Computed values

DFT (r2SCAN) gives ScInO3 (space group R3c, No. 161) a V/N of 12.2 A^3/atom. PBE+D3(BJ) gives zinc-blende BP (space group F-43m, No. 216) a V/N of 11.5 A^3/atom. As measured, it has a volume of 11.68 Å³/atom (diffraction). DFT-PBE gives ordered In0.25Ga0.75As (space group P3m1, No. 156) a V/N of 25.2 A^3/atom. DFT-PBEsol predicts that InGaO3 (space group Cm, No. 8) has a V/N of 12.0 A^3/atom. Experiment gives InGaO3 (P63/mmc) a volume of 11.42 Å³/atom (diffraction). rVV10 predicts that MgSn2GeO4 (space group Pm, No. 6) has a V/N of 17.5 A^3/atom. DFT-PBEsol predicts that Ni4Bi3AsP4 (space group P1, No. 1) has a V/N of 16.9 A^3/atom. PET-MAD-S 1.6 (machine-learned potential) gives RhCu2 (space group I4/mmm) a V/N of 12.3 A^3/atom. SevenNet-l3i5 (machine-learned potential) predicts that CaZrCo4Si4 (space group C2/m, No. 12) has a V/N of 14.2 A^3/atom. PET-OMat-S (machine-learned potential) predicts that Ru2Ni2SiGe (space group P3m1, No. 156) has a V/N of 12.5 A^3/atom. DFT-PBE gives zinc-blende CdSe a V/N of 29.8 A^3/atom. When CdSe (P63mc) is measured, the volume is 28.05 Å³/atom (diffraction). GFN1-xTB (tight binding) gives Ga2AlAs3 (space group Pm) a V/N of 23.2 A^3/atom. DFT-PBEsol predicts that MgCdZnO3 (space group P3m1, No. 156) has a V/N of 10.7 A^3/atom. DFT-PBE gives TaW3Si3Ge (space group Pmm2, No. 25) a V/N of 15.4 A^3/atom. DFT-PBE predicts that orthorhombic perovskite LaInO3 has a V/N of 14.5 A^3/atom. When it is measured, the volume is 13.97 Å³/atom (295 K, diffraction). DFT-PBEsol predicts that Sc3Ga5BAl3N12 (space group P31m, No. 157) has a V/N of 11.3 A^3/atom. DFT-PBE predicts that Sc2TiSiO7 (space group Cm) has a V/N of 12.6 A^3/atom. MACE-MPA-0 (machine-learned potential) gives Fe2Ni3 (space group C2/m) a V/N of 11.3 A^3/atom. MACE-MPA-0 (machine-learned potential) predicts that Sn2PbGeSi8 (space group Cm, No. 8) has a V/N of 24.4 A^3/atom. DFT-PBEsol gives CsCl-type LaHg a V/N of 27.6 A^3/atom. As measured, it has a volume of 28.25 Å³/atom (diffraction). vdW-DF predicts that HfZr2SnO8 (space group P-42m, No. 111) has a V/N of 11.8 A^3/atom. PET-MAD-S 1.6 (machine-learned potential) gives AgCuAl (space group P3m1, No. 156) a V/N of 14.8 A^3/atom. DFT-PBEsol gives La2BiGaBr3 (space group P4/mmm, No. 123) a V/N of 32.4 A^3/atom. MACE-MPA-0 (machine-learned potential) predicts that ordered Ge0.75Sn0.25 (space group P21/m, No. 11) has a V/N of 26.4 A^3/atom. SevenNet-0 (machine-learned potential) gives Mg4Sn2SiGeN8 (space group P1, No. 1) a V/N of 12.9 A^3/atom.